DFT results

Formula & Symmetry & Case & Method & Remark & Result & experimental value \\
\hline
cubic trihafnium tetranitride & - & Mn on the Hf site, 16.7% Mn doping & HSE06 & - & calculated largest E$_g$ near the Fermi energy 1.013 eV; calculated electronic gap between occupied and empty levels 1.013 eV; net μ$_{spin}$ per cell 3 μB; max. atomic spin moment m$_s$ 3.067 μB & undoped Hf3N4 (cubic (c-Hf3N4), I-43d): band gap 1.8 eV \\
Sb3O4Cl & P2/c & neutral O vacancy (2-fold site), 32-atom cell & LDA & - & calculated largest E$_g$ near the Fermi energy 1.847 eV; calculated electronic gap between occupied and empty levels 1.847 eV & - \\
GeSi$_5$ & P2 & C on the Ge site, site fraction 1/8 & r2SCAN & - & calculated largest E$_g$ near the Fermi energy 0.636 eV; calculated electronic gap between occupied and empty levels 0.636 eV & - \\
Rb$_2$ScInCl$_6$ & R-3 & neutral Cl interstitial, supercell of 30 atoms & r²SCAN0 & doubtful & calculated largest E$_g$ near the Fermi energy 2.395 eV & - \\
beta-B$_3$Si & - & Li on the B site (site 2 of 4), site fraction 1/48 & HSEsol & - & calculated largest E$_g$ near the Fermi energy 0.280 eV; calculated electronic gap between occupied and empty levels 0.109 eV & undoped B3Si (Imma): band gap 2.0 eV (diffuse reflectance) \\
ordered In$_{0.6}$Ga$_{0.4}$As$_{0.8}$Sb$_{0.2}$ & Cm & neutral F interstitial defect, supercell of 30 atoms & MGGAC & - & calculated largest E$_g$ near the Fermi energy 0.926 eV; calculated electronic gap between occupied and empty levels 0.000 eV & - \\
HfSSe & P1 & Sb on the Se site (site 1 of 5), site fraction 1/10 & HSE06+D3(BJ) & - & calculated largest E$_g$ near the Fermi energy 0.274 eV; calculated electronic gap between occupied and empty levels 0.000 eV & - \\
B-vanadia & - & Pt on the vanadium site, site fraction 1/8 & HSE06 & - & calculated largest E$_g$ near the Fermi energy 1.747 eV; calculated electronic gap between occupied and empty levels 1.747 eV; net μ$_{spin}$ per cell 1 μB; max. atomic spin moment m$_s$ 0.679 μB & undoped V2O5 (Pmmn): band gap 2.1 eV \\
Mg2ZrO4 & C2/m & - & WC & - & calculated largest E$_g$ near the Fermi energy 3.921 eV; calculated electronic gap between occupied and empty levels 3.921 eV & - \\
defect chalcopyrite cobalt thiogallate & - & In on the Co site, 20% In doping & r²SCAN+rVV10 & - & calculated largest E$_g$ near the Fermi energy 1.230 eV; calculated electronic gap between occupied and empty levels 0.000 eV & - \\
Al$_3$PAsSb & P1 & - & HSE06 & - & calculated largest E$_g$ near the Fermi energy 1.306 eV; calculated electronic gap between occupied and empty levels 1.306 eV & - \\
La$_2$ScFeO$_6$ & P-1 & neutral vacant O site (site 2 of 3), supercell of 30 atoms & HSE06 & not the ground state & calculated largest E$_g$ near the Fermi energy 0.982 eV; calculated electronic gap between occupied and empty levels 0.564 eV; net μ$_{spin}$ per cell 13 μB; max. atomic spin moment m$_s$ 4.135 μB & - \\
ordered Hf$_{0.5}$Ti$_{0.5}$PtSe$_4$ & - & Nb on the Pt site (site 1 of 2) in a sheet, site fraction 1/4 & HSE06 & - & calculated largest E$_g$ near the Fermi energy 1.034 eV; calculated electronic gap between occupied and empty levels 1.034 eV; net μ$_{spin}$ per cell 1 μB; max. atomic spin moment m$_s$ 0.477 μB & - \\
hexagonal diamond elemental silicon & - & - & HSE06 & - & calculated largest E$_g$ near the Fermi energy 0.957 eV; calculated electronic gap between occupied and empty levels 0.957 eV & optical gap 1.2 eV (4H, single crystal) \\
ordered Ga$_{0.875}$Al$_{0.125}$P$_{0.5}$As$_{0.5}$ & P3m1 & - & LDA & - & calculated largest E$_g$ near the Fermi energy 0.820 eV; calculated electronic gap between occupied and empty levels 0.820 eV & - \\
beta-GaSe & P63/mmc & Nb substituting for Se, 1 in 16 & HSE06+D3(BJ) & - & calculated largest E$_g$ near the Fermi energy 0.233 eV; calculated electronic gap between occupied and empty levels 0.233 eV; net μ$_{spin}$ per cell 1 μB; max. atomic spin moment m$_s$ 0.790 μB & undoped GaSe (P63/mmc): band gap 2.0 eV \\